First-principles data

tetragonal yttrium lutetium copper oxide (YLuCu4O8) (space group I-4, no. 82) was studied in r2SCAN, where its magnetization M equals 0.14 μB per atom.

Within HSE06+D3, Ga4Al4Te3SeS4 (space group P3m1) (-3% uniaxial strain along [11-20]) is found to have a calculated minimum direct band gap of 1.341 eV, an energy relative to the unstrained structure of 7.132 meV atom⁻¹ and a uniaxial stress (tension positive) of -2.836 GPa.

orthorhombic Al3P2Sb (space group Immm, no. 71) (same cell size and shape as Al3As2Sb) was studied in PBEsol, where its electronic density of states near the Fermi level (within about 0.2 eV) equals 0.294 states/eV per atom.

Within r²SCAN+D3(BJ), Al2Te2ClBr (space group Cm) is found to have a directionally averaged hole effective mass (harmonic mean) of 0.467 m_0.

Within PBEsol, trigonal cesium indium zinc fluoride (CsInZnF6) (space group P312, no. 149) is found to have a cell volume per atom of 19.0 Å3/atom.

Within PBEsol, rhombohedral Hf4C3O (space group R-3m, no. 166) (remark: without LO-TO splitting) is found to have a highest-frequency Γ mode without LO–TO splitting of 656 cm⁻¹.

monoclinic Na2HgSiS3Se (space group Cm, no. 8) was studied in r2SCAN, where its heat of formation equals -0.88 eV/atom.

t-ZrO2 (+2.25% shear deformation between [100] and [001]) was studied in vdW-DF, where its energy relative to the unstrained structure equals 0.210 meV atom⁻¹ and its shear stress equals 0.238 GPa.

orthorhombic potassium indium telluride (KInTe) (space group Cmcm, no. 63) was studied in PBEsol (remark: without LO-TO splitting), where its highest-frequency Γ mode without LO–TO splitting equals 177 cm⁻¹.

Within DD-PBE0, monoclinic benzene (C6H6) ((001)-plane biaxial strain: +3%) is found to have a calculated band-gap energy of 7.07 eV.

Within vdW-DF-C09, orthorhombic vanadium sulfide (V2S5) (space group Pmmn, no. 59) (remark: doubtful: the gap is so narrow that the bands may be crossed or inverted) is found to have a calculated minimum direct band gap of 0.401 eV.

Within HSE06, SnHg3S4 (space group P-43m) (+2% biaxial strain in the (001) plane) is found to have an average electron effective mass of 0.31 m_0.

Within rSCAN, tetragonal Ta3Au5 intermetallic (space group P4/mmm, no. 123) (remark: doubtful: it includes the strain energy of another functional's geometry) is found to have a heat of formation of 0.04 eV/atom.

Within r2SCAN, tetragonal Ca3SiO5 (space group I4/mcm, no. 140) is found to have an average electron effective mass of 1.37 m_0.

FeRh2Al4 (space group I4/mmm) was studied in r2SCAN, where its calculated band-gap energy equals 0.00 eV.

monoclinic hafnium cobalt germanide (Hf2CoGe) (space group P2_1/m, no. 11) was studied in HISS, where its electronic density of states near the Fermi level (within about 0.2 eV) equals 0.541 states/eV per atom.

CuMnO2 (space group P-1) (-1% uniaxial strain along [100]) was studied in r2SCAN, where its cell volume per atom equals 11.4 Å3/atom. In the lab, unstrained CuMnO2 (C2/m) shows a volume of 11.38 Å³/atom (diffraction).

Within LDA, tetragonal Sr3In2O5Se (space group P4/mmm, no. 123) is found to have an average electron effective mass of 0.19 m_0.

Within PBEsol, trigonal potassium sodium chloride (KNa2Cl3) (space group P-3m1, no. 164) is found to have a lattice constant a of 4.096 Å, a unit-cell edge length c of 10.13 Å, a mass density of 2.159 g cm⁻³ and an average distance from each atom to its closest neighbor of 2.872 Å.

Within HSE06, orthorhombic strontium palladium boride (SrPd3B) (space group Imma, no. 74) is found to have a calculated band-gap energy of 0.00 eV.

Within r2SCAN, Mo2GaC MAX phase (space group P63/mmc) (+6.75% shear strain between [1-100] and [11-20]) is found to have an average distance from each atom to its closest neighbor of 2.248 Å, a min. Mo–1NN distance of 2.085 Å and a distance from molybdenum to the furthest atom in its first coordination sphere of 2.151 Å.

cubic Cs2LiNF6 (space group Fm-3m, no. 225) (under 3 GPa) was studied in HSE06, where its lowest Γ-point phonon frequency excluding acoustic modes (imaginary reported as negative) equals -431.6 cm⁻¹.

Within PBEsol, tetragonal LiSc2CSn (space group P4/mmm, no. 123) is found to have a reflectance R at λ = 589 nm of 42.43 %, a RI at 589 nm of 2.647, an imaginary refractive index (589 nm) of 2.256, a RI at 193 nm of 1.393 and an imaginary refractive index (193 nm) of 1.521.

Within PBEsol, Ga3Al2N3Sb2 (space group Cm) is found to have a cell volume per atom of 17.3 Å3/atom.